First-principles data

We ran HSE12+SOC on IrTi5 in P4/mmm (remark: doubtful: it includes the strain energy of another functional's geometry) and found that its relative energy vs. the C2/m polymorph is 16.93 meV per atom.
We ran TPSS on delafossite CuO2Sc in R-3m and found that its average electron effective mass is 0.70 m_e.
We ran HSE12s on C2CrMo2N4Nb3 in Cm and found that its atomic volume is 10.1 Å^3/atom.
When Co2NiSi5Ti in P3m1 (uniaxial strain ∥ [11-20]: +1.6%, transverse dimensions constant) is calculated with r2SCAN, the DOS near E_F (about ±0.2 eV) is 0.373 states/eV per atom, the strain-induced change in total energy is 2.907 meV per atom and the longitudinal stress in uniaxial tension (+) or compression (−) is 4.559 GPa.
When AlB5N3P3 in Amm2 is calculated with rev-vdW-DF2, the formation energy per atom is -0.21 eV per atom.
When Fe4Si4U in I4/m ((001) in-plane biaxial strain of +3.6%, no out-of-plane cell relaxation) is calculated with PBEsol+SOC (remark: not the ground state), the DOS near E_F (about ±0.2 eV) is 1.314 states/eV per atom, the maximum site-projected spin moment is 1.674 μB and the largest single-atom μ_orb (magnitude) is 1.977 μB.
When C3Nb2Zr2 in C2/m is calculated with PBEsol, the atomic volume is 13.5 Å^3/atom.
When Au4SnSr in F-43m is calculated with BEEF-vdW, the bulk modulus B_0 is 68 GPa.
When GeIn4Se8Sn in R3m is calculated with r2SCAN-L, the DOS near E_F (about ±0.4 eV) is 0.240 states/eV per atom.
We ran r2SCAN+D3(BJ) on C6H8N2O2 in P2_1/c (at 3 GPa) and found that its maximum distance from C to its first-shell neighbors is 1.470 angstrom and its relative volume change is -12.31 %.
We ran HSE06 on B19 IrW (+3.38% shear, axes [001] and [100]) and found that its DOS near E_F (about ±0.2 eV) is 0.482 states/eV per atom and its mean magnitude of the group velocity on the Fermi surface is 6.459 10⁵ m/s.
When an atomically thin sheet of Mo2S6W (biaxial in-plane strain ε = +3%) is calculated with rev-vdW-DF2, the average electron effective mass is 0.33 m_e.
We ran MACE-MPA-0 (machine-learned potential) on AlCoGe in P4/nmm and found that its lowest Γ-point phonon frequency excluding acoustic modes (imaginary reported as negative) is 138.0 cm⁻¹.
When NiAg4Cu3 in C2/m (on the lattice of Ag4PtCu3) is calculated with PBEsol, the DOS near E_F (about ±0.2 eV) is 0.337 states/eV per atom and the maximum site-projected spin moment is 0.000 μB.
When CuGaO3SSr2 in P4/nmm is calculated with r2SCAN, the atomic volume is 14.7 Å^3/atom.
When LiPdPt2Sc4 in R-3m (with the lattice vectors of Sc4Pt2PdCu) is calculated with r2SCAN, the average distance from each atom to its closest neighbor is 2.811 angstrom and the average Li-site bond length (8 nearest neighbors) is 2.858 angstrom.
When CrNbP in P-62m is calculated with r2SCAN, the crystallographic density D_x is 7.338 g cm⁻³, the average distance from each atom to its closest neighbor is 2.431 angstrom, the unit cell dimension a is 6.443 angstrom, the unit cell dimension c is 3.321 angstrom and the average Nb-site bond length (11 nearest neighbors) is 2.701 angstrom.
We ran HSEsol on Au3Mo in R-3m and found that its bulk modulus B_0 is 203 GPa.
We ran PBEsol on Fe9Hf2Sc in R-3m (+3% equibiaxial strain in (0001)) (remark: doubtful) and found that its strain-induced change in total energy is 19.64 meV per atom.
We ran r2SCAN+SOC on SnYZn in P6_3/mmc and found that its atomic volume is 23.1 Å^3/atom.
When C4H8N10O8 in P-1 (at 1.5 GPa) is calculated with r2SCAN+rVV10, the calculated VBM–CBM gap is 2.78 eV.
We ran rev-vdW-DF2 on Ti5Cu3 in P4/mmm and found that its atomic volume is 14.9 Å^3/atom.
We ran PBEsol on Co4Mn3 in I4mm and found that its magnetic moment per atom is 1.71 μB per atom.
We ran HSE06 on stannic oxide in I-42d and found that its atomic volume is 23.3 Å^3/atom. Experimentally, SnO2 (P42/mnm) has a volume of 11.97 Å³/atom (diffraction).